Simulation summary

When In3N2P in Imm2, #44 is calculated with GGA-PBEsol, the volume is 18.3 Å^3/atom. When the nickel platinum aluminum oxide NiPtAl2O8 in Pmmm, #47 is calculated with GGA-PBEsol, the volume is 9.4 Å^3/atom. We ran HSE06+D3 on Zr2TiSn2Se10 in C2/m and found that its volume is 25.7 Å^3/atom. When the vanadium iron carbide VFe2C in Pna21, #33 is calculated with r²SCAN+rVV10 (remark: doubtful), the volume is 9.9 Å^3/atom. We ran GGA-PBEsol on Sc2PdSi2 in P4/mbm and found that its volume is 16.5 Å^3/atom. When MgCdZn2Se4 in Cm is calculated with PET-OMat-S (machine-learned potential), the volume is 25.9 Å^3/atom. When the Hf-Au-Ga compound Hf3AuGa3 in C2/m, #12 is calculated with r2SCAN meta-GGA, the volume is 18.2 Å^3/atom. When PdGe3P2 in P1, #1 is calculated with HSE06 hybrid DFT, the volume is 18.5 Å^3/atom. We ran r2SCAN meta-GGA on Cd2SnPbPAs3 in P1, #1 and found that its volume is 28.4 Å^3/atom. In the lab, PdSe2 (Pbca) shows a volume of 21.20 Å³/atom (diffraction). When 1T-PdSe2 in P-3m1, #164 is calculated with r2SCAN meta-GGA, the volume is 20.5 Å^3/atom. Experiment gives Rb2Pt3S4 (Fmmm) a volume of 25.59 Å³/atom (diffraction). When the rubidium platinum sulfide Rb2Pt3S4 in Fmmm, #69 is calculated with r2SCAN meta-GGA, the volume is 25.4 Å^3/atom. When the Na-Ni-In compound NaNi2In2 in P-1, #2 is calculated with PET-OMat-S (machine-learned potential), the volume is 20.3 Å^3/atom.